Simulation summary

tetragonal ordered InP$_{0.6}$Sb$_{0.4}$ [I$\bar{4}$m2] by PBEsol -> single-crystal elastic constant C44 32.59 GPa, Poisson's ratio ν$_H$ in the Hill approximation 0.298, empirically estimated Vickers hardness 3.876 GPa, speed of sound (longitudinal, polycrystalline) 4.125 km s⁻¹, transverse elastic wave velocity in the polycrystal 2.212 km s⁻¹, Debye temperature from elastic wave velocities 239.9 K
Li16Nb2N8O [R-3] by HSE06@PBE -> calculated band gap 4.6 eV
trigonal FeLiNa$_2$F$_6$ [P$\bar{3}$m1] by PBE+U -> magnetic moment 0.5 μB per atom
monoclinic RhRu [C2], -1% biaxial strain in the (010) plane by r2SCAN -> calculated band gap 0.0 eV
ZrHfSe$_3$Te, two-dimensional structure, +1% biaxial strain in its plane by PET-OMAD-S (machine-learned potential) -> E(ε) − E(0) 1.521 meV per atom, average in-plane stress σ$_{2D}$ (+ tensile, − compressive) 0.593 N/m
CuAu-ordered Ga2PAs [P-4m2] by GFN1-xTB (tight binding) -> single-crystal elastic constant C44 42.31 GPa, Poisson's ratio ν$_H$ in the Hill approximation 0.272, empirically estimated Vickers hardness 5.115 GPa, speed of sound (longitudinal, polycrystalline) 4.960 km s⁻¹, transverse elastic wave velocity in the polycrystal 2.776 km s⁻¹, Debye temperature from elastic wave velocities 322.7 K
orthorhombic In$_4$Au [Ccce], +1% biaxial strain in the (010) plane by r2SCAN -> maximum distance from Au to its first-shell neighbors 2.868 angstrom, (010) out-of-plane strain -1.307 %
SiSn2GeO8 [Cmm2] by LDA -> mean atomic volume 10 A^3/atom
Na2LiF3 [P-3m1], +1% biaxial strain in the (0001) plane by PBE -> mean atomic volume 12 A^3/atom
Ag6ZnMg [P4/mmm] by LDA (remark: doubtful: it includes the strain energy of another functional's geometry) -> ΔE$_f$ -0.1 eV per atom
monoclinic PdCo$_6$ [C2/m], -1% biaxial strain in the (100) plane by PET-OMat-S (machine-learned potential) -> E(ε) − E(0) 1.717 meV per atom, mean in-plane normal stress in the tension-positive convention -2.484 GPa
FeMn3 [Pmmm] by PBEsol (remark: doubtful) -> mean atomic volume 10 A^3/atom
trigonal Ge$_2$SbAsTe$_5$ [P3m1], +1.5% biaxial strain in the (0001) plane by HSE06@PBE (remark: doubtful: the step to a band edge, which was taken from another method's bands, may not hold here) -> calculated band gap 0.4 eV
Heusler FeCo2In [Fm-3m], -2% uniaxial strain along [111] by PBEsol (remark: doubtful) -> DOS within ~0.2 eV of E$_F$ 0.325 states/eV per atom, spin polarisation near the Fermi level 27.74 %
rhombohedral VNb$_2$TaN$_4$ [R3m] by PBE -> a 3.085 angstrom, cell length c 30.07 angstrom, crystallographic density D$_x$ 9.524 g/cm3, mean distance to the closest neighbouring atom 2.160 angstrom, shortest V nearest-neighbour distance 2.076 angstrom, maximum distance from V to its first-shell neighbors 2.162 angstrom
AsSbSTe2, sheet, +0.8% biaxial strain in its plane by HSE06+D3(BJ) -> calculated band gap 1.3 eV
orthorhombic ordered TiGe$_{0.5}$Si$_{1.5}$ [C222], +1.5% uniaxial strain along [001], other dimensions held by r2SCAN (remark: doubtful: the average over energy may be far from the value at the Fermi level itself, and can even change the other way) -> DOS within ~0.4 eV of E$_F$ 0.348 states/eV per atom
delta-titanium(III) nitride by PBE -> single-crystal elastic constant C44 164.7 GPa, Poisson's ratio ν$_H$ in the Hill approximation 0.225, speed of sound (longitudinal, polycrystalline) 9.897 km s⁻¹, transverse elastic wave velocity in the polycrystal 5.897 km s⁻¹, Debye temperature from elastic wave velocities 914.0 K; vs expt.: C44 = 163 GPa (cubic), Poisson's ratio = 0.19 (polycrystal, 298 K), longitudinal speed of sound = 9.4 km/s (Brillouin scattering), transverse speed of sound = 5.72 km/s (Brillouin scattering), Debye temperature = 636 K (B1, calorimetric, computed per mole of metal atoms only, low-temperature specific heat)
cubic perovskite calcium zirconium trioxide by PET-OMat-S (machine-learned potential) -> lowest q = 0 optical phonon frequency ν$_{opt}$ (minus sign if imaginary) -169.7 cm-1
trigonal ZnCd$_2$I$_6$ [P$\bar{3}$m1] by PET-OMAD-S+D3(BJ) (machine-learned potential) (remark: without LO-TO splitting) -> maximum zone-center phonon frequency (no LO-TO splitting) 169 cm-1
tetragonal niobium monoarsenide [I4$_1$md] by AM05 -> lowest q = 0 optical phonon frequency ν$_{opt}$ (minus sign if imaginary) 145.9 cm-1
monoclinic Cu$_2$H$_2$OS [Pm], -1.6% uniaxial strain along [010] by PBE (remark: doubtful) -> cell length c 4.474 angstrom
cubic GaLiCs$_2$Cl$_6$ [Fm$\bar{3}$m] by PBEsol -> lowest q = 0 optical phonon frequency ν$_{opt}$ (minus sign if imaginary) 56.86 cm-1
monoclinic ordered Sn$_{0.5625}$Si$_{0.4375}$ [Cm], +3.6% biaxial strain in the (001) plane, other dimensions held by r2SCAN -> E(ε) − E(0) 28.65 meV per atom, mean in-plane normal stress in the tension-positive convention 4.154 GPa
Hf2Au [I4/mmm], -0.75% biaxial strain in the (001) plane by PET-MAD-S 1.6 (machine-learned potential) -> lowest q = 0 optical phonon frequency ν$_{opt}$ (minus sign if imaginary) 83.88 cm-1
rhombohedral B$_5$P$_3$As$_2$ [R3m], +3% biaxial strain in the (0001) plane by MACE-MPA-0 (machine-learned potential) -> E(ε) − E(0) 24.94 meV per atom, mean in-plane normal stress in the tension-positive convention 10.08 GPa
hexagonal Y$_2$MgTe$_4$ [P$\bar{6}$m2] by LDA (remark: without LO-TO splitting) -> maximum zone-center phonon frequency (no LO-TO splitting) 248 cm-1
tetragonal K$_3$BrI$_2$ [P4/mmm] by PET-OMAD-S (machine-learned potential) -> mean atomic volume 35 A^3/atom
monoclinic ordered Si$_{0.5}$Ge$_{0.5}$ [Pm], +1% biaxial strain in the (001) plane by r2SCAN -> calculated lowest direct bandgap 0.522 eV
HfSnSeS3, sheet, -1.6% uniaxial strain in its plane, at right angles to a shortest lattice vector by PBE -> E(ε) − E(0) 1.986 meV per atom, σ$_{2D}$ (uniaxial, tensile positive) -0.922 N/m
Ga3ScO6 [R3], R3 order with 50% unlike pairs by PBE -> calculated band gap 3.4 eV
thallium indium sulfide-II [R$\bar{3}$m] by MACE-MPA-0 (machine-learned potential) -> mean atomic volume 25 A^3/atom; vs expt.: volume = 23.39 Å³/atom (diffraction)